DFT results

Formula	Symmetry	System	Functional	Remark	Result	expt.
CoMgSb	F-43m, #216	-	r²SCAN	-	D(E) averaged from about 0.2 eV below to about 0.2 eV above E_F 0.879 states/eV per atom; mean magnitude of the group velocity on the Fermi surface 4.544 10⁵ m/s; isotropically averaged Drude plasma energy 5.414 eV; direction-averaged ρλ 8.402 10⁻¹⁶ Ω m²	-
half-Heusler NbRhSn	-	+1.5% uniaxial strain along [111]	HSE06	-	calculated E_g^dir 1.477 eV	-
TiTa2VC2	Pm, #6	-	PET-OMAD-S (machine-learned potential)	-	volume 13 Å3/atom	-
NaBaAs	F-43m, #216	-	PET-OMat-S (machine-learned potential)	-	volume 36 Å3/atom	-
ZrTi2Se6	R-3	+4.5% biaxial strain in the (0001) plane	HSE06+D3(BJ)	-	calculated band gap E_g 0.2 eV	-
RbCd5	P6/mmm, #191	-	PET-MAD-S 1.6 (machine-learned potential)	without LO-TO splitting	highest-frequency Γ mode without LO–TO splitting 143 1/cm	-
SrLa2InN	P4/mmm, #123	-	PET-OMat-S (machine-learned potential)	-	modulus of rigidity (Hill average) 35.66 GPa; polycrystalline Young's modulus (Hill) 87.45 GPa; elastic stiffness coefficient c11 106.0 GPa; elastic stiffness coefficient c12 39.23 GPa; elastic stiffness coefficient c13 27.61 GPa; elastic stiffness coefficient c33 83.99 GPa	-
NiCuSn4	P4/mmm, #123	-	HSE06	-	lowest optical phonon frequency at Γ (imaginary shown as negative) 64.66 1/cm	-
ordered Ba2SiSe0.5S3.5	P1, #1	-	r²SCAN	-	volume 28 Å3/atom	-
Ir2AgZn3	Cmmm	-	SCAN	-	D(E) averaged from about 0.2 eV below to about 0.2 eV above E_F 0.213 states/eV per atom	-
ordered In0.5Ga0.5Bi	I-42d, #122	-	PET-MAD-S 1.6 (machine-learned potential)	-	modulus of rigidity (Hill average) 20.21 GPa; polycrystalline Young's modulus (Hill) 51.18 GPa; elastic stiffness coefficient c11 54.02 GPa; elastic stiffness coefficient c12 28.17 GPa; elastic stiffness coefficient c13 27.23 GPa; elastic stiffness coefficient c33 55.02 GPa	-
infinite-layer CaCuO2	-	-0.75% uniaxial strain along [110]	PET-MAD-S 1.6 (machine-learned potential)	without LO-TO splitting	highest-frequency Γ mode without LO–TO splitting 606 1/cm	CaCuO2 (infinite-layer, P4/mmm): highest zone-centre phonon = 573 cm⁻¹ (film, 300 K, infrared reflectivity)